Computed values

[PBEsol] GaVC2 [P6_3mc, no. 186]: formation energy = 0.44 eV per atom
[MACE-MPA-0 (machine-learned potential)] Ni4B3 [C2/c, no. 15], (001) biaxial strain, ε = -2%: energy relative to the unstrained cell = 9.632 meV/atom, mean in-plane stress, positive in tension = -9.521 GPa
[PET-MAD-S 1.6 (machine-learned potential)] TiO2-II [Pbcn], +1% uniaxial strain along [001], other dimensions held: energy relative to the unstrained cell = 1.169 meV/atom, uniaxial stress, positive in tension = 3.643 GPa
[PBEsol] ZrSSe, ultrathin sheet, +3% in-plane biaxial strain: mean electron effective mass = 0.51 electron masses
[PBE0] MgZnO2 [Cm, no. 8], [100] axis strained uniaxially by -3%: calculated band gap = 4.34 eV [measured: MgZnO2 (alloy, P63mc): band gap = 4.5 eV (film)]
[PBEsol] SnGeO4 [Cmmm]: calculated smallest direct gap = 0.304 eV
[CHGNet 0.3.0 (machine-learned potential)] α-GaPO4 [P3_121, no. 152]: volume = 13.9 Å³ per atom [measured: volume = 12.74 Å³/atom (293 K, diffraction)]
[SevenNet-l3i5 (machine-learned potential)] BiTiO3 [R-3c, no. 167] (remark: without LO-TO splitting): highest zone-center phonon frequency = 567 cm⁻¹